rhombohedral B₂GaLuO₆ (R3̄) by r2SCAN+rVV10 => calculated electronic band gap 5.62 eV
rhombohedral Pb₁₅Te₁₆Zn (R3m) by HSEsol => calculated electronic band gap 0.96 eV
rhombohedral Ba₃O₈V₂ (R3̄m) by DD-r2SCANH with spin-orbit coupling => calculated electronic band gap 6.64 eV; vs experimental value: band gap 3.57 eV (powder, UV-vis diffuse reflectance)
monoclinic AsBePSi (Cc) by HSE06 => calculated electronic band gap 1.69 eV
monoclinic CdCu₂S₂SiTe₂ (C2) by an optimally tuned hybrid with spin-orbit coupling => calculated electronic band gap 1.73 eV
triclinic Cu₂MgO₈P₂ (P1) by r2SCAN+U+rVV10 => calculated electronic band gap 2.14 eV
triclinic Cd₈Mg₈SSe₇Te₈ (P1) by HSEsol => calculated electronic band gap 1.76 eV
Sr8Pt7ZrTe8O48 (P312) by r2SCANh => calculated electronic band gap 3.72 eV
Ca2Mg (Pnma), no spin by r2SCAN+rVV10 => calculated electronic band gap 0.00 eV
tetragonal Ba₄OSb₂ (I4mm) by HSE06 => calculated electronic band gap 1.17 eV
cubic MnO₄Sc₂ (Fd3̄m) by HSE06 => calculated electronic band gap 4.48 eV
spinel CdGa2O4 (Fd-3m), start: r²SCAN by GW (G₀W₀@r2SCAN) => calculated electronic band gap 3.82 eV; vs experimental value: band gap 3.5 eV (powder, diffuse reflectance)